crystal, symmetry, case, measured, method, remark, result
MnW23N48, C222, -, -, r2SCAN, -, enthalpy of formation -0.3 eV per atom
LuCu4Al7O16, P2/m, -, -, r²SCAN+U, -, largest site-resolved magnetic moment 0.74 Bohr magnetons; J_s 0.00 T; ferromagnetic stabilization energy relative to the lowest competing magnetic order -3 meV per magnetic atom
Ba8V7O22, C2/m, -, -, r²SCAN+U+rVV10, -, enthalpy of formation -3.0 eV per atom
Mg5Cd2In5, C2/m, -, -, r2SCAN, -, net spin moment 0.0 μB/atom
CaMgSi, Pnma, -, "volume 22.93 Å³/atom (296 K, diffraction)", PBEsol, -, cell volume per atom 22 Å³/atom
NiCrO4, Cmcm, "(011) surface, slab: large", -, "learned potential, on a structure that it relaxed and DFT didn't", -, E_ads(H) from an ML potential on its own relaxed geometry without DFT relaxation -0.95 eV; E_ads(S) from an ML potential on its own relaxed geometry without DFT relaxation 0.97 eV; ΔΔE_ads(H − S) with both relaxation and energies from a machine-learning interatomic potential and no DFT relaxation -1.93 eV
ZrMn6GaSn5, P-6m2, -, -, r2SCAN, -, K_0 70 GPa
Mn4Fe2Ga3, P-3m1, -, -, r2SCAN, -, net spin moment 2.1 μB/atom
Zr2NbB6, P6/mmm, -, -, r2SCAN, -, K_0 260 GPa
Ruddlesden-Popper Sr3Fe2O6, I4/mmm, -, -, r2SCAN, -, D_calc 5.18 g cm⁻³; ΔE vs. competing phases -25 meV/atom; cohesive energy E_c 5.41 eV per atom
AgFe2Mo3O12, P-1, -, -, r²SCAN+U, -, cell volume per atom 14 Å³/atom
ZrTe3, P21/m, (001) surface, -, r²SCAN+rVV10, -, E_surf 0.2 J/m^2
Zr2AuIn, P4/mmm, -, -, r2SCAN, -, calculated band gap 0.0 eV
Co4B3, C2/c, -, -, r2SCAN, -, D_calc 7.72 g cm⁻³; ΔE vs. competing phases 76 meV/atom; cohesive energy E_c 5.52 eV per atom; electronic density of states at the Fermi level N(E_F) 0.23 per eV per atom
AgCuInAlTe4(2 1 1) surface, I-4, -, -, r²SCAN+rVV10, may be polar, E_surf 0.6 J/m^2
Mg2Zn3SeS4, I-4m2, -, -, r2SCAN, -, ionisation energy of a hydrogen-like donor 55.5 meV; orbit radius of a donor electron in the hydrogenic model 16.7 angstrom; ε_static (point-charge screening) 7.8
LaTmO3(1 1 0) surface, Pnma, -, -, r2SCAN, -, E_surf 1.4 J/m^2
V2CAs, P63/mmc, (10-10) surface, -, r2SCAN, -, E_surf 1.6 J/m^2
calcite-type AlBO3, R-3c, -, -, G₀W₀@r²SCAN, -, calculated G0W0 band gap 9.45 eV
Zr2Pd3Cd(1 1 0) surface, P4mm, -, -, r2SCAN, -, electron work function 4.3 eV
Gd2Co2GaC, Immm, -, -, r2SCAN, the magnetic order is undecided, net spin moment 0.0 μB/atom
cristobalite-like GeSe2, I-42d, interstitial H, -, "r²SCAN+rVV10, against HSE06's band edges", -, energy separation between the deepest defect level and the nearest band edge 0.94 eV; donor transition level below the conduction band minimum 0.94 eV; E_A − E_V 1.43 eV; H⁺ interstitial formation energy at the valence band edge 0.34 eV
Ag2Mo2O7, P-1, -, -, r2SCAN, -, D_calc 5.90 g cm⁻³; ΔE vs. competing phases 0 meV/atom; cohesive energy E_c 4.95 eV per atom
MgTeO4, P21/c, -, -, DD-RSH-CAM with spin-orbit coupling, -, offset of the lowest direct gap above the band gap calculated with DD-RSH-CAM 0.00 eV